First-principles data

| Crystal | Space group | Case | Theory | Remark | Calculated energy band gap [eV] | observed |
|---|---|---|---|---|---|---|
| trigonal sodium oxide | P-3m1 | - | HSE | - | 1.85 | - |
| orthorhombic SrSiSn3 | Fmm2 | with the lattice vectors of SrAlSn3 | HSE | - | 0.00 | - |
| tetragonal Ga2Re2YC | P4/mmm | - | HSE | - | 0.00 | - |
| cubic calcium nitride fluoride | Fd-3m | - | r²SCAN | - | 2.28 | - |
| rhombohedral Ti3La4O12 | R-3 | +2.4% equibiaxial strain in (11-20) | HISS | - | 5.24 | Ti3La4O12 (R-3): optical gap = 3.9 eV (at an unstated temperature, from a diffuse-reflectance Tauc plot, on a powder) |
| tetragonal Zn2Y3Sr | P4/mmm | - | LDA (VWN) | - | 0.00 | - |
| monoclinic In2Cu2MgS5 | Cm | under biaxial strain of +4.5% in the (010) plane, other dimensions fixed | r2SCAN+D4 | doubtful: the gap is so narrow that the bands may be crossed or inverted | 0.10 | - |
| monoclinic Au3Li3HF5 | Cm | - | GGA-PBEsol | - | 0.73 | - |
| trigonal ordered Sn0.25Si0.25Ge0.5 | P3m1 | - | HSE | - | 0.22 | - |
| hexagonal PtNbSi | P6_3mc | with the lattice vectors of HfPtSi | r²SCAN | - | 0.00 | - |
| shcherbinaite (vanadium pentoxide) | - | - | HSE | doubtful: it relaxed to a cell whose proportions differ from the given one's by over 8% | 3.73 | band gap = 2.24 eV (single crystal) |
| trigonal Rb6OTe2 | P-3m1 | - | HSE | - | 2.44 | - |
| NaRhS2 | P-3m1 | - | PBEsol+DMFT | - | 1.34 | - |
| tetragonal Na2BeSiSe4 | I-4 | - | r2SCAN+D4 | - | 3.35 | - |
| tetragonal NbSi4C5 | I-4m2 | - | PBEsol+DMFT | - | 0.00 | - |
| monoclinic AsSAt | P2_1/m | - | GGA-PBEsol | - | 0.87 | - |
| tetragonal CuNiZrSi2 | I-4m2 | uniaxially strained by +2.4% along [100] | HISS | - | 0.00 | - |
| trigonal ordered GaP0.5Sb0.5 | P3m1 | - | r²SCAN | - | 0.00 | - |
| monoclinic indium oxide | C2/m | - | PBE0 | - | 2.74 | In2O3 (Ia-3): optical gap = 3.75 eV (direct, undoped) |
| hexagonal CuAl | P6/mmm | +2.4% axial strain along [1-100] at fixed cross-section | HSE | - | 0.00 | unstrained CuAl (body-centered orthorhombic): band gap = 0 eV (metallic, no gap) |
| rhombohedral ordered Ga0.5Al0.5N | R3m | under biaxial strain of +2% in the (10-10) plane, other dimensions fixed | RS-DDH+SOC | - | 3.84 | - |
| K2YBiSe2S2 | P2/m | - | HSE | - | 2.70 | - |
| hexagonal TaLiSe2 | P-6m2 | - | HSE | - | 0.95 | - |
| orthorhombic Au3Pt2Y | Imm2 | - | HISS | - | 0.00 | - |